Calculated properties

| Crystal | Space group | Case | Functional | Result | lab value |
|---|---|---|---|---|---|
| gamma-TiCu | P4/nmm | - | DFT (LDA) | volume 13.4 Å³/atom | volume = 14.22 Å³/atom (diffraction) |
| LiPSe2 | Cm | - | PET-MAD-S 1.6 (machine-learned potential) | energy of formation -0.55 eV/atom | - |
| C1 Ca2 P1 Y1 | P4/mmm | - | PET-OMAD-S (machine-learned potential) | volume 21.7 Å³/atom | - |
| ordered Sn1.5Ge0.5C | I-4m2 | under uniaxial strain of -2% in the [110] direction | PET-OMAD-S (machine-learned potential) | energy relative to the unstrained cell 2.190 meV/atom; uniaxial stress, positive in tension -1.747 GPa | - |
| Ga2 Na6 Zn1 | C2/m | keeping the Na6ZnSn2 lattice | DFT (LDA) | calculated band gap 0.00 eV | - |
| KO3Br | R3m | -2% biaxial strain in the (0001) plane | DFT-PBE | volume 18.2 Å³/atom | unstrained KO3Br (R3m): volume = 16.95 Å³/atom (diffraction) |
| Cs2 F6 Ge1 | Fm-3m | - | HSE06@PBE | calculated band gap 8.29 eV | - |
| Ag5PS4I2 | Amm2 | +1% biaxial strain in the (001) plane | r²SCAN+D3(BJ) | energy relative to the unstrained cell 0.688 meV/atom; mean in-plane stress, positive in tension 0.472 GPa | - |